Simulation summary

Q: What does DFT (PBEsol) give for Sn$_{3}$Zn (P6$_{3}$/mmc, hexagonal)?
A: The volume per atom is 23.8 Å3/atom.

Task: estimate the vdW-DF-cx result for PbCuO$_{2}$ (P4mm, tetragonal) (remark: doubtful: it relaxed to a cell whose proportions differ from the given one's by over 8%).
Answer: volume per atom 13.6 Å3/atom

Q: What does rev-vdW-DF2 give for WMo3S4Te4 (Pm) (+1.5% biaxial strain in the (001) plane)?
A: The lattice parameter a is 5.850 angstrom, the unit cell dimension b is 3.395 angstrom, the unit-cell parameter c is 13.48 angstrom, the mass per unit volume is 6.888 g/cm3, the mean nearest-neighbour distance is 2.530 angstrom and the d$_{min}$(Mo–first shell) is 2.424 angstrom.

Task: estimate the GW (G0W0@PBE) result for 1T-HfSe2 (P-3m1).
Answer: calculated electronic band gap 0.88 eV
Experimentally, HfSe2 (P-3m1) has a band gap of 1.1 eV.

Task: estimate the r2SCAN+rVV10 result for ScBP2 (P-3m1).
Answer: volume per atom 15.0 Å3/atom

Task: estimate the revPBE result for GeSb$_{2}$Se$_{2}$Te$_{2}$ (R3m, rhombohedral) (remark: doubtful).
Answer: density of states N(E) averaged over approximately E$_{F}$ ± 0.2 eV 0.191 states/eV per atom

Q: What does HSE06@PBE give for GeSi2O6 (C2) (+3% shear strain between [100] and [010])?
A: The calculated direct gap E$_{g}$,dir is 6.640 eV.

Task: estimate the HSE06 hybrid DFT result for an ultrathin sheet of SnS (+3.2% uniaxial strain along the shortest lattice vector) (remark: doubtful: the k-points may have missed a band edge, or a crossing of bands).
Answer: calculated direct gap E$_{g}$,dir 1.792 eV

Q: What does DFT (PBE) give for ZrBaS$_{2}$ (R-3m, rhombohedral)?
A: The volume per atom is 23.5 Å3/atom.

Q: What does PBE+SOC give for ordered Cs$_{0.5}$Rb$_{0.5}$H (P4/mmm, tetragonal)?
A: The lowest zone-center optical phonon frequency (negative if imaginary) is 48.03 cm⁻¹.

Q: What does r2SCAN meta-GGA give for WVCN (R3m, rhombohedral) (uniaxial [0001] strain of +2%, laterally clamped)?
A: The mean nearest-neighbour distance is 2.070 angstrom, the d$_{min}$(W–first shell) is 2.156 angstrom and the longest W bond length in the first coordination shell is 2.172 angstrom.

Task: estimate the SevenNet-0 (machine-learned potential) result for Al3SbAs2 (P3m1) (on the lattice of Ga3SbAs2).
Answer: shear modulus (VRH average) 24.19 GPa, modulus of elasticity (Hill average) 63.57 GPa, C11 91.31 GPa, C12 39.96 GPa, C13 37.33 GPa and C33 101.4 GPa

Q: What does PET-OMAD-S (machine-learned potential) give for SnAgAu$_{2}$ (P-6m2, hexagonal) (biaxially strained by +1% in the (0001) plane)?
A: The strain energy E$_{s}$ is 1.350 meV/atom and the mean in-plane stress σ$_{∥}$ (positive = tensile) is 1.048 GPa.

Task: estimate the DFT-LDA result for ZnMg$_{2}$O$_{3}$ (P-3m1, trigonal) (ε$_{biax}$ = +3% in the (0001) plane, all other strains zero).
Answer: hole eff. mass (directional harmonic avg.) 1.109 mₑ, strain energy E$_{s}$ 21.53 meV/atom and mean in-plane stress σ$_{∥}$ (positive = tensile) 11.89 GPa

Task: estimate the PW91 result for A15 V3Si (Pm-3n) (+2% biaxial strain in the (001) plane, other dimensions held).
Answer: calculated electronic band gap 0.00 eV
When unstrained V3Si (Pm-3n) is measured, the band gap is 0 eV (a metal, no gap).

Q: What does DFT (PBEsol) give for PbSnS$_{2}$ (P4/mmm, tetragonal)?
A: The volume per atom is 24.7 Å3/atom.

Task: estimate the DFT (PBE) result for Ni$_{2}$Mn (P-3m1, trigonal).
Answer: C13 132.0 GPa, C33 450.1 GPa, C44 101.0 GPa, ν$_{VRH}$ 0.312, longitudinal wave velocity of the polycrystalline aggregate 6.594 km/s and aggregate shear-wave velocity V$_{S}$ 3.445 km/s

Task: estimate the PET-OMat-S (machine-learned potential) result for orthorhombic In$_{2}$Ba$_{2}$O$_{5}$ (uniaxial strain ∥ [100]: -2%).
Answer: strain energy E$_{s}$ 2.132 meV/atom and longitudinal stress in uniaxial tension (+) or compression (−) -1.781 GPa

Q: What does DFT (PBEsol) give for NbLiS$_{2}$ (P-6m2, hexagonal)?
A: The ΔE$_{f}$ is -1.15 eV per atom.

Task: estimate the DFT-LDA result for AgMgP$_{2}$ (P-6m2, hexagonal) (pressure: 6 GPa).
Answer: calculated electronic band gap 0.00 eV

Q: What does r2SCAN meta-GGA give for PdCo$_{2}$RuSi$_{8}$ (P4/mmm, tetragonal) (remark: doubtful: it includes the strain energy of another functional's geometry)?
A: The ΔE$_{f}$ is -0.32 eV per atom.

Q: What does r2SCAN+rVV10 give for Ga$_{3}$Tl$_{3}$Se$_{5}$Te (Cm, monoclinic)?
A: The calculated electronic band gap is 0.51 eV.

Q: What does PET-OMat-S (machine-learned potential) give for Pt4GeSi3 (Pm)?
A: The volume per atom is 15.7 Å3/atom.

Q: What does DFT (PBE) give for Pb5S2Se2Te (Amm2)?
A: The total energy with respect to the I4mm configuration with 60% unlike-atom pairs is 0.734 meV/atom.

Q: What does MACE-MPA-0 (machine-learned potential) give for ordered Sn$_{0.25}$Si$_{0.25}$Ge$_{0.5}$ (R-3m, rhombohedral) (biaxially strained by +2.25% in the (0001) plane)?
A: The volume per atom is 26.0 Å3/atom.

Task: estimate the WC result for TiWNi2 (P4/mmm) (remark: doubtful).
Answer: magnetic moment per atom 0.00 Bohr magnetons per atom

Task: estimate the r2SCAN+rVV10 result for TaLiO$_{3}$ (Cmcm, orthorhombic).
Answer: calculated direct gap E$_{g}$,dir 4.280 eV
As measured, TaLiO3 (R3c) has a smallest direct gap of 4.9 eV (298 K).

Q: What does DFT (PBE) give for PbSi$_{4}$C$_{5}$ (R3m, rhombohedral)?
A: The lattice parameter a is 3.213 angstrom, the unit-cell parameter c is 40.01 angstrom, the mass per unit volume is 5.287 g/cm3, the mean nearest-neighbour distance is 1.915 angstrom, the d$_{min}$(Si–first shell) is 1.842 angstrom and the longest Si bond length in the first coordination shell is 1.955 angstrom.

Q: What does optB88-vdW give for alpha-Sn?
A: The volume per atom is 37.6 Å3/atom.
In experiments on it, the volume is 34.19 Å³/atom (diffraction).

Task: estimate the DFT (PBE) result for NiCo$_{2}$Fe$_{3}$ (P-3m1, trigonal) (biaxially strained by +2.25% in the (0001) plane).
Answer: magnetic moment per atom 2.06 Bohr magnetons per atom

Task: estimate the PW91 result for S$_{2}$MoO$_{9}$ (Cmmm, orthorhombic).
Answer: ΔE$_{f}$ -0.70 eV per atom

Q: What does DFT-LDA give for GaInSe$_{3}$ (R32, rhombohedral) (fixed InGaS$_{3}$ cell) (remark: doubtful: the gap is so narrow that the bands may be crossed or inverted)?
A: The calculated direct gap E$_{g}$,dir is 0.335 eV.